Simulation summary

Within DFT-r2SCAN, Ba3Bi2PuO9 (P-3m1) is found to have a first-neighbor distance r(Pu–O) of 2.07 Å, a first-neighbor distance r(Bi–O) of 2.21 Å and a first-neighbor distance r(Ba–O) of 3.03 Å.

Within r2SCAN+rVV10, MnGdCsSe3 (Cmcm) is found to have a cell volume per atom of 30.6 Å³/atom. Experimentally, it has a volume of 30.98 Å³/atom (153 K, diffraction).